We ran DFT (PBEsol) on In5PAs4 [I-4, #82] ((001) in-plane biaxial strain of -1%) and found that its V/N is 27.4 Å3/atom. In experiments on SiSe2 (Ibam), the volume is 28.28 Å³/atom (diffraction). When SiSe2 (silicon diselenide) [I-42d, #122] is calculated with PBE+D3, the V/N is 25.9 Å3/atom. In the lab, unstrained Fe3O4 (Fd-3m) shows a volume of 10.49 Å³/atom (diffraction). We ran SevenNet-0 (machine-learned potential) on magnetite (iron(II,III) oxide) ((001) in-plane biaxial strain of -0.8%) and found that its V/N is 11.1 Å3/atom. In the lab, unstrained PbHfO3 (Pbam) shows a volume of 14.12 Å³/atom (diffraction). We ran PET-OMat-S (machine-learned potential) on PbHfO3 (lead hafnate) [P4mm, #99] (-1.6% uniaxial strain parallel to [001]) and found that its V/N is 14.4 Å3/atom.